PrCd3P3 (P63/mmc): calculated and measured properties

Volume. Experiment gives 23.51 Å³/atom (diffraction). Calculations give 23.79 Å³/atom with r²SCAN+rVV10, 24.15 Å³/atom with DFT-r2SCAN and 24.15 Å³/atom with DFT-HSE06.